Calculated properties

compound & symmetry & system & theory & remark & result & experiment \\
\hline
ZnSiN2 & R-3m & +0.5% uniaxial strain along [0001] & PBEsol on HSE06 bands with spin–orbit coupling & - & spherically averaged electron mobility μ$_n$ (300 K) 125.7 cm²/(V s); electron mobility parallel to the applied stress at 300 K 135.6 cm²/(V s); average electron mobility perpendicular to the stress at 300 K 120.7 cm²/(V s) & - \\
In2AsN & P4/mmm & at 8 GPa & AM05 & - & average volume per atom 17.0 Å3/atom & - \\
NiZn$_2$Si & I$\bar{4}$m2, No. 119 & in the unit cell of NiCu$_2$Si & vdW-DF-cx & - & net magnetic moment μ 0.00 Bohr magnetons per atom & - \\
Zn$_4$AsPN$_6$ & Cm, No. 8 & - & r2SCAN+D4 & - & harmonic mean of the directional hole effective masses 0.865 m₀; highest zone-center phonon frequency of the computed cell 960.5 cm⁻¹; mixing energy relative to Zn$_2$PN$_3$ and Zn$_2$AsN$_3$ in the Cmc21 structure 3.867 meV atom⁻¹ & - \\
Pd2NiSn & Fm-3m & - & r2SCAN & - & formation energy per atom -0.30 eV per atom & - \\
Cs$_2$AuAlH$_6$ & Cm, No. 8 & - & DD-RSH-CAM & - & calculated smallest valence-to-conduction band gap at the same k-point 6.191 eV & - \\
chalcopyrite magnesium germanium arsenide & - & pressurized to 1.5 GPa & MS-B86bl & - & calculated smallest valence-to-conduction band gap at the same k-point 1.116 eV & - \\
In & Cmcm & - & sX-LDA & doubtful & average Fermi velocity 14.00 10⁵ m/s & - \\
Sr$_3$Bi$_2$S$_4$Te$_2$ & R$\bar{3}$m, No. 166 & - & rVV10 & - & CBM effective mass 0.19 m₀ & - \\
TiNb$_3$B$_4$ & Cm, No. 8 & - & HSE06 & - & density of states within about 0.2 eV of the Fermi energy 0.190 states/eV per atom & - \\
AuNCO & Cmcm & - & r2SCAN+D4 & without LO-TO splitting & top zone-centre optical mode 2196 cm⁻¹ & - \\
L12-ordered CoPd$_3$ & - & - & r2SCAN & - & density of states within about 0.4 eV of the Fermi energy 1.074 states/eV per atom; spin polarization P close to the Fermi level -54.62 %; highest zone-center phonon frequency of the computed cell 258.7 cm⁻¹; largest local magnetic moment (spin contribution) 2.278 μB & CoPd3 (phase not stated): ordered moment = 1.92 μB (for Co, neutron diffraction) \\
BaAgBiS3 & P21/m, no. 11 & - & PBEsol & - & average volume per atom 25.4 Å3/atom & - \\
Ag3SbTe4 & I-42m & - & r2SCAN+D3(BJ) & - & formation energy per atom -0.01 eV per atom & - \\
Ti$_2$Pd$_3$Ag & P4mm, No. 99 & - & HSE06 & doubtful: it includes the strain energy of another functional's geometry & formation energy per atom -0.61 eV per atom & - \\
Ca$_2$Au$_2$SeTeF$_2$ & P4mm, No. 99 & - & HISS & - & average volume per atom 19.5 Å3/atom & - \\
zinc-blende BP & F-43m & -2% biaxial strain in the (110) plane & LDA & - & calculated energy band gap 0.88 eV & unstrained BP (F-43m): band gap = 2.1 eV (indirect) \\
Y2GeBr2 & R-3m & - & PET-OMat-S+D3(BJ) (machine-learned potential) & - & elastic stiffness coefficient c$_{44}$ 10.35 GPa; VRH Poisson's ratio 0.257 & - \\
NbFe$_2$In & Fm$\bar{3}$m, No. 225 & - & MACE-MPA-0 (machine-learned potential) & without LO-TO splitting & top zone-centre optical mode 205 cm⁻¹ & - \\
ScNi4Ga & F-43m & - & HSE06 & - & density of states within about 0.2 eV of the Fermi energy 0.509 states/eV per atom & - \\
TiZrGeSe$_6$ & R3, No. 146 & - & rVV10 & - & formation energy per atom -0.77 eV per atom & - \\
Ti$_2$CuAl$_3$ & R$\bar{3}$m, No. 166 & +2.25% equibiaxial strain in (11$\bar{2}$0) & r2SCAN+D3(BJ) & - & density of states within about 0.2 eV of the Fermi energy 0.468 states/eV per atom; spin polarization P close to the Fermi level -42.43 %; largest local magnetic moment (spin contribution) 0.820 μB; E(ε) − E(0) 13.70 meV atom⁻¹; mean in-plane stress σ$_∥$ (positive = tensile) 6.302 GPa & - \\
ordered Ta$_{0.25}$Nb$_{0.75}$VAl & Pmm2, No. 25 & - & r2SCAN & - & formation energy per atom -0.25 eV per atom & - \\
rock-salt hafnium mononitride & - & - & LAK & - & average volume per atom 11.7 Å3/atom & volume = 11.53 Å³/atom (diffraction) \\
rhombohedral lanthanum orthoferrite & R$\bar{3}$c, No. 167 & - & HSE06 & doubtful & calculated energy band gap 1.93 eV & - \\
Na$_2$MoOF$_5$ & I4mm, No. 107 & - & HSE06 & - & largest local magnetic moment (spin contribution) 0.532 μB & - \\
ordered RbNa$_{0.5}$Li$_{0.5}$S & P$\bar{4}$m2, No. 115 & - & r2SCAN & - & calculated energy band gap 3.23 eV & - \\
HfNb$_2$Pt & P4$_2$/mmc, No. 131 & in the unit cell of TiNb$_2$Pt & LDA & - & density of states within about 0.2 eV of the Fermi energy 0.662 states/eV per atom & - \\
Pd$_4$AgGaP & P4/mmm, No. 123 & - & r2SCAN & - & calculated density 9.920 g/cm^3; mean nearest-neighbour (NN) spacing 2.536 Å; cell parameter a 3.954 Å; cell length c 6.790 Å; average distance from the Ag site to its 12 nearest neighbors 2.797 Å & - \\
wurtzite lanthanum nitride & P6$_3$mc, No. 186 & - & MVS & - & calculated smallest valence-to-conduction band gap at the same k-point 1.994 eV & - \\
Ta3W2Ti & P3m1 & - & EAM (force field) & - & softest optical mode frequency at q = 0 (negative if unstable) 105.2 cm⁻¹ & - \\
ScSn$_2$TaO$_6$ & Amm2, No. 38 & - & r2SCAN & - & harmonic mean of the directional hole effective masses 0.601 m₀; G$_H$ 41.13 GPa; Hill-averaged Young's modulus 109.5 GPa; VRH Poisson's ratio 0.331; polycrystalline P-wave velocity 4.934 km s⁻¹ & - \\